HfSiC2 (No. 160), (11-20) slab, d_slab = 9.9 Å by r2SCAN → calculated VBM–CBM gap 1.02 eV
ordered Sc0.75Al0.25N (No. 47) by PBEsol0 → calculated VBM–CBM gap 2.00 eV
Ag2CuAl (No. 8), (0 1 0) slab, d_slab = 4.4 Å by r2SCAN → calculated VBM–CBM gap 0.00 eV
TaMoN2 (No. 164), (10-10) slab, d_slab = 5.0 Å by PBE → calculated VBM–CBM gap 0.00 eV
SnPbSi4Ge6 (No. 21) by PBE (remark: doubtful: so small a gap may close between the k-points) → calculated VBM–CBM gap 0.07 eV
monazite-type SrCrO4 by PBE → calculated VBM–CBM gap 2.68 eV; vs expt.: band gap = 2.44 eV (powder, UV-visible diffuse reflectance)
Ni6CuAgAl8 (No. 65) by PBE → calculated VBM–CBM gap 0.00 eV
ordered MgS0.5Te0.5 (No. 156), (11-20) slab, d_slab = 10.7 Å by PBEsol → calculated VBM–CBM gap 2.37 eV
C3Si5 (No. 160), (11-20) slab, d_slab = 4.8 Å by PBE → calculated VBM–CBM gap 0.00 eV
Pb2ZrTiO6 (No. 107) by HSE06 → calculated VBM–CBM gap 3.64 eV
Li2TaNbS6 (No. 146) by GW (G0W0@PBE) → calculated VBM–CBM gap 1.45 eV
BaPbTi2O6 (No. 160) by PBEsol → calculated VBM–CBM gap 2.28 eV
wurtzite GaAs, (11-20) slab, d_slab = 8.1 Å by HSE06@PBE → calculated VBM–CBM gap 1.96 eV; vs expt.: bulk GaAs (phase not stated): band gap = 1.42 eV (crystalline material)
α-quartz GeO2 (No. 154), (0001) slab, d_slab = 9.6 Å by HSE06@PBE → calculated VBM–CBM gap 5.28 eV; vs expt.: bulk GeO2 (hexagonal, quartz type, P3121): band gap = 6.6 eV
ordered HgSe0.5Te0.5 (No. 156), (11-20) slab, d_slab = 4.4 Å by HSEsol → calculated VBM–CBM gap 2.27 eV
ferroelectric orthorhombic ZrO2, (1 0 0) slab, d_slab = 10.5 Å by HSE06@PBE → calculated VBM–CBM gap 5.46 eV; vs expt.: bulk ZrO2 (P21/c): band gap = 5.5 eV
Li2GaPTe (No. 123), (1 1 0) slab, d_slab = 7.7 Å by PBE → calculated VBM–CBM gap 0.00 eV
HfZrTi2O8 (Pm) by PBEsol → calculated VBM–CBM gap 3.46 eV
ordered SnSe0.5Te0.5 (No. 166), (11-20) slab, d_slab = 8.7 Å by HSE06@PBE → calculated VBM–CBM gap 0.90 eV
SnPbGe2Si2 (No. 8) by r2SCAN → calculated VBM–CBM gap 0.00 eV
MnNi2, thin film exposing the (110) face, approx. thickness 8 Å, Fe instead of the outermost Ni by PBE → calculated VBM–CBM gap 0.00 eV
GaS (No. 187), nanosheet, 4 ML by HSE06@PBE → calculated VBM–CBM gap 2.44 eV; vs expt.: GaS (hexagonal layered, P63/mmc): optical gap = 3.02 eV (few layers, film, 2 layers, UV-visible absorption spectroscopy)
Mn (No. 225), (1 1 1) slab, d_slab = 14.0 Å by PBE (remark: doubtful) → calculated VBM–CBM gap 0.00 eV; vs expt.: bulk Mn (phase not stated): band gap = 0 eV (a metal, no gap)
Cd2HgS3 (No. 156) by PBEsol0 → calculated VBM–CBM gap 1.77 eV